Simulation summary

[r2SCAN+rVV10] CaGa2Te4 [Cccm]: incompressibility = 31 GPa
[DFT-r2SCAN] Sn3SiO12P2 [No. 19]: incompressibility = 71 GPa
[DFT-r2SCAN] Tl2MgSiP4 [No. 121]: incompressibility = 65 GPa
[r2SCAN+rVV10] ZrHf2O5Se [No. 14]: incompressibility = 166 GPa
[DFT-r2SCAN] SnTi3Pb2SrBa5O18 [No. 1]: incompressibility = 122 GPa
[r2SCAN+rVV10] cubic TiS2 [Fd-3m]: incompressibility = 58 GPa [lab value: TiS2 (P-3m1): bulk modulus = 45.9 GPa]
[DFT-r2SCAN] BaCeO6 [No. 200]: incompressibility = 118 GPa
[DFT-r2SCAN] Z phase (TaCrN): incompressibility = 270 GPa
[DFT-r2SCAN] Ga5Li6N7 [No. 160]: incompressibility = 130 GPa
[DFT-r2SCAN] CuAgO2 [No. 12]: incompressibility = 64 GPa [lab value: bulk modulus = 118.2 GPa (high-pressure X-ray powder diffraction to 36 GPa)]
[DFT-r2SCAN] W4Cu2O13 [No. 2]: incompressibility = 45 GPa
[DFT-r2SCAN] Co3ReGe5Te3 [No. 7]: incompressibility = 103 GPa
[r2SCAN+U] W4RuZn3O16 [No. 13]: incompressibility = 175 GPa
[r2SCAN+U+rVV10] Ti3Lu2Cs2O10 [No. 15]: incompressibility = 77 GPa
[r2SCAN+rVV10] MoIn22ScSe30S6 [No. 8]: incompressibility = 46 GPa
[r2SCAN+U] Ti3WO9 [C2]: incompressibility = 168 GPa
[DFT-r2SCAN] CuPt5RuNi5 [No. 47]: incompressibility = 228 GPa
[DFT-r2SCAN] Ti4Y3LuO14 [No. 15]: incompressibility = 204 GPa
[DFT-PBEsol] AlRuTi2 [No. 51]: incompressibility = 167 GPa
[DFT-r2SCAN] Sr3Cl2F4 [No. 139]: incompressibility = 59 GPa
[r2SCAN+rVV10] LaCs2Sb4O12F [No. 148]: incompressibility = 46 GPa
[DFT-r2SCAN] Ni9Co3Mg2P7 [No. 174]: incompressibility = 170 GPa
[DFT-r2SCAN] TiHf4C4N [No. 12]: incompressibility = 253 GPa
[DFT-r2SCAN] Mo6CaLiNaSe8 [No. 1]: incompressibility = 40 GPa